Task: estimate the rVV10 result for Al<sub>2</sub>Mn<sub>3</sub>Ge in Cmmm, #65.
Answer: volume per atom 13.2 Å3/atom

Task: estimate the r²SCAN result for Na4Y2ScInS8 in C2/m (+1% biaxial strain in the (100) plane).
Answer: volume per atom 21.9 Å3/atom

In the lab, V2Ta (Fd-3m) shows a volume of 15.29 Å³/atom (diffraction).
Q: What does LDA give for C15 V<sub>2</sub>Ta in Fd-3m, #227?
A: The volume per atom is 14.2 Å3/atom.

Task: estimate the PET-MAD-S 1.6 (machine-learned potential) result for Hf<sub>3</sub>GeN in Cmcm, #63 (+0.8% biaxial strain in the (100) plane).
Answer: volume per atom 16.3 Å3/atom

Q: What does PBEsol give for MoMn<sub>2</sub>N in R-3m, #166 (remark: not the ground state)?
A: The volume per atom is 10.7 Å3/atom.

Task: estimate the PET-OMat-S (machine-learned potential) result for FeNaK<sub>2</sub>Br<sub>6</sub> in Fm-3m, #225 (remark: not the ground state).
Answer: volume per atom 32.4 Å3/atom

Q: What does optPBE-vdW give for ordered SnZnTe0.5S0.5Se in P3m1, #156 (external pressure of 6 GPa)?
A: The volume per atom is 25.0 Å3/atom.

Task: estimate the PET-OMAD-S (machine-learned potential) result for Sn<sub>6</sub>CuLa<sub>2</sub> in Amm2, #38 (+3% biaxial strain in the (001) plane).
Answer: volume per atom 27.1 Å3/atom

Q: What does r²SCAN give for FeGe<sub>2</sub> in P4/mmm, #123 (spins ferromagnetic) (remark: doubtful)?
A: The volume per atom is 15.3 Å3/atom.

Task: estimate the r²SCAN result for AlZr<sub>3</sub>P in Cmcm, #63.
Answer: volume per atom 20.6 Å3/atom

Task: estimate the PET-MAD-S 1.6 (machine-learned potential) result for Al<sub>3</sub>InPAs<sub>3</sub> in P3m1, #156.
Answer: volume per atom 23.6 Å3/atom

Measurements on C36H30N4 (P-1) at ambient pressure find a volume of 10.29 Å³/atom (296 K, diffraction).
Q: What does PET-MAD-S 1.6+D3(BJ) (machine-learned potential) give for C<sub>36</sub>H<sub>30</sub>N<sub>4</sub> in P-1, #2 (at 2 GPa)?
A: The volume per atom is 8.5 Å3/atom.